Computed values

tetragonal hafnium dioxide
functional: PET-OMat-S (machine-learned potential)
volume per atom: 11.2 Å³/atom
experiment: HfO2 (P21/c): volume 11.53 Å³/atom (diffraction)

rock-salt ScN (Fm-3m), -1.6% uniaxial strain along [110]
functional: GGA-PBEsol
volume per atom: 11.0 Å³/atom
experiment: unstrained ScN (Fm-3m): volume 10.94 Å³/atom (diffraction)